r2SCAN+D3(BJ) gives AsI3 in R-3, #148 (under uniaxial strain of +2% in the [1-100] direction) a computed lowest direct bandgap of 2.397 eV.

PBE predicts that ordered Sr0.75Ca0.25Se in Cmmm, #65 (under biaxial strain of -1.6% in the (001) plane) has a lattice parameter a of 8.656 angstrom, a lattice parameter b of 12.24 angstrom, a lattice constant c of 4.445 angstrom, a density of 4.364 g/cm³, an average nearest-neighbor distance ⟨dNN⟩ of 3.044 angstrom and a shortest Se–X distance (X in the first shell) of 3.001 angstrom.

PET-OMAD-S (machine-learned potential) gives cubic Laves phase MgZn2 a modulus of rigidity (Hill average) of 34.85 GPa, a Young's modulus (Voigt–Reuss–Hill average) of 89.17 GPa, an elastic stiffness c11 of 101.3 GPa, an elastic stiffness c12 of 50.27 GPa, an elastic stiffness c44 of 42.93 GPa and a VRH Poisson's ratio of 0.279. In the lab, MgZn2 (P63/mmc) shows a shear modulus of 32.6 GPa (single crystal, Hill average of measured single-crystal elastic constants) and a Poisson's ratio of 0.27 (single crystal, from measured single-crystal elastic constants). In the lab, MgZn2 (hexagonal Laves, P63/mmc) shows a Young's modulus of 68.65 GPa (polycrystal).

r2SCAN predicts that ZrW2MoN4 in P3m1, #156 (under uniaxial strain of +2% in the [11-20] direction) has a D(E) averaged from about 0.2 eV below to about 0.2 eV above EF of 0.364 states/eV per atom, a strain energy per atom of 5.759 meV/atom and a uniaxial stress σ (positive in tension) of 8.628 GPa.

PBE+D3(BJ) predicts that WSTe in P-6m2, #187 (under uniaxial strain of +3% in the [1-100] direction) has an average transverse strain of -0.575 %.

LDA gives ordered Sr0.5Ca0.5SnO3 in Pmma, #51 (67% unlike-species pairs, Pmma ordering) a computed electronic band gap of 2.29 eV.

PBEsol gives RuSi in P2_13, #198 (constrained to the CoSi lattice) a VRH Poisson's ratio of 0.336, a longitudinal acoustic velocity (polycrystalline average) of 9.161 km/s, a transverse elastic wave velocity in the polycrystal of 4.557 km/s and a ΘD (elastic) of 694.2 K.

PBE+D4 gives ordered Ga0.5Al0.5As0.875Sb0.125 in Pm, #6 a conduction-band effective mass of 0.06 m0.

r2SCAN predicts that Pb4SnS3Se2 in I4mm, #107 (remark: doubtful: the gap is so narrow that the bands may be inverted) has a harmonic average of the effective mass of holes over crystal directions of 0.189 m0.

PBEsol gives ordered ScGa0.5Al0.5O3 in P-6m2, #187 (under uniaxial strain of +0.8% in the [0001] direction) a mean atomic volume of 10.7 Å³/atom.

PBEsol predicts that Sc4RuZnGa2 in R-3m, #166 has a D(E) averaged from about 0.2 eV below to about 0.2 eV above EF of 0.476 states/eV per atom.

PBE predicts that an ultrathin sheet of WSSe has an electron affinity (EA) of 3.74 eV.

LDA gives cubic perovskite RbMnF3 in Pm-3m, #221 (under uniaxial strain of +3% in the [110] direction) a highest spin moment of any atom of 3.997 μB, a strain energy per atom of 3.123 meV/atom and a uniaxial stress σ (positive in tension) of 2.504 GPa.

MACE-MPA-0+D3(BJ) (machine-learned potential) gives Hf3SnO8 in P-43m, #215 a longitudinal acoustic velocity (polycrystalline average) of 5.460 km/s, a transverse elastic wave velocity in the polycrystal of 2.173 km/s and a ΘD (elastic) of 328.6 K.

PBE predicts that TaAl2 in Fm-3m, #225 has a lattice parameter a of 6.265 angstrom, a density of 6.346 g/cm³ and an average nearest-neighbor distance ⟨dNN⟩ of 2.713 angstrom.

r2SCAN+rVV10 predicts that ScPbAsBr2 in P-6m2, #187 has a formation enthalpy of -0.82 eV/atom.